Computed values

| Crystal | Symmetry | Case | Method | Theoretical smallest direct gap [eV] | experiment |
|---|---|---|---|---|---|
| WMoS2Se2 | P3m1 | - | GW (G0W0 from PBE) | 1.974 | WMoS2Se2 (alloy, P63/mmc): optical gap = 1.74 eV (nanostructure, UV-Vis absorbance) |
| cubic CdZnIn4O8 | F-43m | - | vdW-DF-cx | 1.001 | - |
| rhombohedral Pb4S3Se | R-3m | at a pressure of 1.5 GPa | GGA-PBE | 0.386 | - |
| rhombohedral Ge3Hf3N8 | R3 | - | HSE06@PBE | 2.486 | - |
| B1 NaI | - | - | WC | 3.546 | band gap = 5.9 eV (300 K, Tl-activated scintillator) |
| HfZr3O8 | Amm2 | -3% biaxial strain in the (001) plane | HSE06@PBE | 6.487 | - |
| orthorhombic BaTiO3 | Amm2 | - | GW (G0W0 from PBE) | 4.042 | BaTiO3 (tetragonal, P4mm): smallest direct gap = 3.05 eV (single crystal, 298 K, from k^2 extrapolation, optical absorption edge) |
| hexagonal ScKO2 | P6_3/mmc | at a pressure of 1.5 GPa | SCAN | 1.749 | - |
| tetragonal B2PN | P-4m2 | at the lattice parameters of B2AsN | GGA-PBEsol | 0.474 | - |
| HfGeSi2O8 | P2/m | - | GGA-PBE | 1.909 | - |
| orthorhombic SnSi2 | Imm2 | shear strain of +2.25% between the [010] and [001] directions | rev-vdW-DF2 | 0.747 | - |
| α-CsPbBr3 | - | shear strain of +3.6% between the [001] and [110] directions | HSE06@PBE | 1.919 | - |